monoclinic TaMoS4 [Pc, monoclinic], 2D slab, 2 layers
functional: rVV10
work function: 6.12 eV

In2GaP3 [R3], Si substituting for In (site 2 of 2), 1 in 16
functional: SevenNet-0 (machine-learned potential)
energy of substitution: -0.05 eV

cubic Mg6TiO8 [Fm-3m, cubic], neutral titanium self-interstitial (Ti_{i}), 30-atom cell, from the pure elements
functional: SevenNet-l3i5+D3(BJ) (machine-learned potential)
E_form: 0.33 eV

GdCu, (110) thin film, about 12 Å thick, with Ag for the outermost Cu
functional: HSE06 hybrid DFT
work function: 3.30 eV

hexagonal BaPtZn [P63/mmc, hexagonal], zinc-site indium (InZn), 1 in 12
functional: DFT (PBEsol)
energy of substitution: 0.17 eV

trigonal Mg3Y3PtPd2 [P31m, trigonal], neutral antisite magnesium on the palladium sublattice (MgPd), 54-atom cell
functional: r2SCAN meta-GGA
average outward relaxation of the first-neighbor shell around the defect: 0.123 Å
largest atomic shift in the host crystal: 0.148 Å

In4GaN5 [Imm2], (100) surface, 6.9 Å film
functional: r2SCAN+SOC
theoretical Eg^dir: 0.971 eV
lab value: Ga0.2In0.8N (alloy, P63mc): band gap = 0.98 eV (film, 10 K, photoluminescence)

monoclinic CaAg3Ga3(010) surface [P21/m, monoclinic], 6.5 Å film
functional: DFT (PBEsol)
surface energy σ: 0.89 J/m2

Mg2Ir5AlB2 [P4/mbm], neutral Mg-on-Ir antisite (4-fold site), 40-atom cell
functional: vdW-DF2
density of electronic states g(E) within roughly 0.4 eV on either side of the Fermi level: 0.254 states/eV per atom

tetragonal CrRu5Al4 [P4/mmm, tetragonal]
functional: v2-sregTM
total magnetic moment per atom: 0.12 Bohr magnetons per atom

tetragonal TiRu2Pt2Al3(110) surface [P4mm, tetragonal], 4.4 Å film
functional: HSE06 hybrid DFT
density of electronic states g(E) within roughly 0.2 eV on either side of the Fermi level: 0.453 states/eV per atom

orthorhombic dimagnesium silicate [Cmc21, orthorhombic], silicon-site sodium (NaSi), 1 in 6
functional: DFT (PBEsol)
remark: doubtful: the cell isn't fully relaxed
total spin moment per cell: 3 μB
highest spin moment of any atom: 0.476 μB

hexagonal BaSi4O9 [P-6c2, hexagonal]
functional: HISS
theoretical largest eigenvalue gap in the neighborhood of the Fermi level: 7.105 eV
theoretical energy of the lowest unoccupied state relative to the highest occupied state: 7.105 eV

tetragonal cadmium(II) fluoride(110) surface [P42/mnm, tetragonal], 14.5 Å film
functional: HSEsol+SOC
theoretical Eg^dir: 4.361 eV
lab value: bulk CdF2 (Fm-3m): smallest direct gap = 8.7 eV

orthorhombic manganese tetraboride(010) surface [Pnnm, orthorhombic], 8.0 Å film
functional: DFT (PBEsol)
work function: 5.90 eV

La2Rh3Ge [R-3m], neutral La vacancy, 24-atom cell, from the pure elements
functional: r2SCAN meta-GGA
E_form: 1.46 eV

tetragonal NbPd12Al3 [P4/mmm, tetragonal]
functional: r2SCAN meta-GGA
density of electronic states g(E) within roughly 0.4 eV on either side of the Fermi level: 0.525 states/eV per atom

Cd4ZnS4Te [R3m]
functional: DFT (PBEsol)
atomic volume: 25.2 Å3/atom

tetragonal Cd4FeOTe4 [I-4, tetragonal]
functional: r2SCAN meta-GGA
formation energy: -0.51 eV per atom

PdAu3Sn6 [P3m1], (11-20) surface, 6.8 Å film
functional: DFT (PBEsol)
density of electronic states g(E) within roughly 0.2 eV on either side of the Fermi level: 0.442 states/eV per atom

orthorhombic ZrCoZn4 [Pmma, orthorhombic]
functional: MS-PBEl
density of electronic states g(E) within roughly 0.4 eV on either side of the Fermi level: 0.480 states/eV per atom

monoclinic Sr4Cd2BiSb3 [Cm, monoclinic]
functional: r2SCAN meta-GGA
formation energy: -0.99 eV per atom

palladium(IV) fluoride, 2D slab
functional: PBEsol+DMFT
maximum PM-phase persistent d-shell moment: 0.000 μB
largest equal-time local magnetic moment of any d shell: 1.029 μB

tetragonal IrRh4Al5 [P4/mmm, tetragonal], neutral rhodium-site vacancy (VRh) (site 1 of 2), 40-atom cell
functional: DFT (PBEsol)
density of electronic states g(E) within roughly 0.4 eV on either side of the Fermi level: 0.280 states/eV per atom

tetragonal HfZrSn [P4/nmm, tetragonal], tin-site gallium (GaSn), 1 in 8
functional: DFT (PBEsol)
energy of substitution: 0.21 eV

ordered In0.5Ga0.5Te, indium-site zinc (ZnIn) in a sheet, 1 in 9
functional: r2SCAN meta-GGA
remark: doubtful
conduction band minimum below the vacuum level: 5.43 eV

monoclinic PdAu4In(100) surface [C2/m, monoclinic], 8.7 Å film
functional: r2SCAN meta-GGA
remark: doubtful
density of electronic states g(E) within roughly 0.2 eV on either side of the Fermi level: 0.507 states/eV per atom

monoclinic LuHOSe(100) surface [P21/m, monoclinic], 10.1 Å film
functional: DFT (PBEsol)
theoretical Eg^dir: 2.671 eV

monoclinic Rb2Te5 [C2/m, monoclinic]
functional: HSE06 hybrid DFT
a-axis lattice constant: 11.73 Å
b lattice parameter: 9.349 Å
cell length c: 5.789 Å
density ρ: 4.725 g/cm3
average nearest-neighbor distance: 3.080 Å
conventional unit-cell parameter β: 116.5 degrees
lab value: a = 12.144, b = 9.124, c = 5.75 Å (experimental cell quoted from ICSD 30734, on the paper's own axes)

PuIn [P4/mmm], (110) surface, 6.6 Å film
functional: DFT-LDA
surface energy σ: 1.17 J/m2

cubic Ti4P3 [I-43d, cubic], neutral antisite phosphorus on the titanium sublattice (PTi), 28-atom cell, P-rich
functional: r2SCAN meta-GGA
E_form: 0.92 eV

tetragonal LaRhNiGa2(100) surface [P4/nmm, tetragonal], 4.3 Å film
functional: r2SCAN meta-GGA
remark: doubtful
density of electronic states g(E) within roughly 0.2 eV on either side of the Fermi level: 0.462 states/eV per atom